Simulation summary

| Formula | Space group | System | Theory | Remark | Result | expt. |
|---|---|---|---|---|---|---|
| CaHgBr₂ | R3̄m | on the lattice of CaHgI2 | GGA-PBEsol | - | ε∞ (isotropic average) 3.110; long-wavelength index of refraction (isotropic average) 1.763; double refraction (ne − no) -0.076 | - |
| LuAgSSe | R3̄m | - | HISS | - | calculated band gap 2.70 eV | - |
| InGa₂BAs₄ | R3m | - | DFT-LDA | - | volume 21.6 Å3/atom | - |
| KInS₂ | R3m | - | r²SCAN | - | enthalpy of formation -1.12 eV/atom | - |
| EuMn₂Bi₂ | P3̄m1 | - | PET-OMat-S (machine-learned potential) | not the ground state | C44 3.42 GPa; ν_VRH 0.370; longitudinal acoustic velocity (polycrystalline average) 2.186 km/s; polycrystalline shear wave velocity 0.993 km/s; elastic Debye temperature θD 109.0 K | - |
| TaNbCu3Ru3 | P4mm | - | r²SCAN | - | calculated band gap 0.00 eV | - |
| RuNiZnGa | F4̄3m | - | HSE | - | electronic density of states near the Fermi level (within about 0.2 eV) 0.294 states/eV per atom; average vF 7.261 10⁵ m/s; polycrystalline shear modulus in the Voigt-Reuss-Hill approximation 89.39 GPa; polycrystalline Young's modulus (Hill) 232.1 GPa; C11 276.9 GPa; C12 148.8 GPa | - |
| In2GaAlSe4 | C2 | +3% biaxial strain in the (001) plane | HISS | - | calculated band gap 2.16 eV | - |
| MgSnPAs | I2₁2₁2₁ | - | HSEsol | - | calculated minimum direct band gap 1.584 eV | - |
| GdPd2In | Immm | - | r²SCAN | - | electronic density of states near the Fermi level (within about 0.4 eV) 0.542 states/eV per atom; spin polarization near EF 2.63 %; highest spin magnetic moment among all atomic sites 7.122 Bohr magnetons | - |
| YCuOSe | P4/nmm | at 2.5 GPa | GGA-PBEsol | without LO-TO splitting | highest Γ-point phonon frequency 536 cm⁻¹ | - |
| In₄SOTe₄ | Imm2 | - | r2SCAN+D3(BJ) | - | enthalpy of formation -0.50 eV/atom | - |
| CoPt₃ | C2/m | +3.6% biaxial strain in the (001) plane | GGA-PBEsol | - | electronic density of states near the Fermi level (within about 0.2 eV) 1.239 states/eV per atom; average vF 3.152 10⁵ m/s; spin polarization near EF -35.00 %; highest spin magnetic moment among all atomic sites 2.071 Bohr magnetons; strain energy Es 39.69 meV per atom; half-trace of the in-plane stress tensor (compression negative) 11.53 GPa | unstrained CoPt3 (L1_2 ordered, Pm-3m): ordered moment 1.64 μB (for Co, bulk, chemically ordered, polarized neutron scattering) |
| ScCu4Al | F-43m | - | SevenNet-0 (machine-learned potential) | - | volume 13.9 Å3/atom | - |
| ScIn₂AlO₆ | C2/m | - | SG4 | without LO-TO splitting | highest Γ-point phonon frequency 693 cm⁻¹ | - |
| VPt3 | Pm-3m | -2% uniaxial strain along [111] | r²SCAN | - | volume 14.7 Å3/atom | unstrained VPt3 (Pm-3m): volume 14.49 Å³/atom (diffraction) |
| SrCuGe₃ | I4mm | - | PET-OMat-S (machine-learned potential) | - | C44 34.12 GPa; ν_VRH 0.334; longitudinal acoustic velocity (polycrystalline average) 3.939 km/s; polycrystalline shear wave velocity 1.967 km/s; elastic Debye temperature θD 239.6 K | - |
| Ge4SeS3 | Pm | - | r2SCAN+rVV10 | - | enthalpy of formation -0.30 eV/atom | - |
| Th₂SiGeSe₂ | Immm | - | r²SCAN | doubtful: the cell and its end members may not have kept one structure | ΔH_mix relative to ThSiSe (I4/mmm) and ThGeSe (I4/mmm) 2.630 meV per atom | - |
| Sc₆SnSiO₂ | Fm3̄m | - | rMS-RPBEl | - | volume 17.2 Å3/atom | - |
| CGeSi₃ | R3m | - | r2SCAN+rVV10 | - | volume 16.4 Å3/atom | - |
| NaMoTl₂F₆ | Fm3̄m | -1% biaxial strain in the (111) plane | HSE | - | highest spin magnetic moment among all atomic sites 1.985 Bohr magnetons; strain energy Es 0.648 meV per atom; half-trace of the in-plane stress tensor (compression negative) -0.641 GPa | - |
| GeSi₃ | P4̄m2 | +1.6% uniaxial strain along [100] | DFT-LDA | - | volume 20.6 Å3/atom | - |
| CsYSe₂ | P3̄m1 | - | PET-OMat-S (machine-learned potential) | - | enthalpy of formation -1.71 eV/atom | - |
| BaAuIn₃ | I4mm | -1% biaxial strain in the (110) plane | HSE | - | electronic density of states near the Fermi level (within about 0.2 eV) 0.355 states/eV per atom; strain energy Es 1.474 meV per atom; half-trace of the in-plane stress tensor (compression negative) -0.823 GPa | - |
| Sr₃Ti₂ZrO₉ | P3̄m1 | - | HSE | - | elastic Debye temperature θD 655.6 K | - |
| BaLaI₅ | C2/c | - | HSE | - | calculated band gap 3.26 eV | - |
| WPdPt | Cmcm | +3.6% biaxial strain in the (100) plane | EAM (force field) | without LO-TO splitting | highest Γ-point phonon frequency 144 cm⁻¹ | - |
| Cu₂CdPbS₂Se₂ | C2 | - | GGA-PBEsol | - | lowest Γ-point phonon frequency excluding acoustic modes (imaginary reported as negative) 52.21 cm⁻¹ | - |
| NaY₂AgSe₄ | P2/m | - | r²SCAN | - | calculated minimum direct band gap 2.385 eV | - |
| CoN | F-43m | at 3 GPa | MN12-L | - | electronic density of states near the Fermi level (within about 0.2 eV) 0.760 states/eV per atom; average vF 4.605 10⁵ m/s | - |
| Ba2Sr2Zn4Si3Ge | I4mm | - | GAM | - | enthalpy of formation -0.07 eV/atom | - |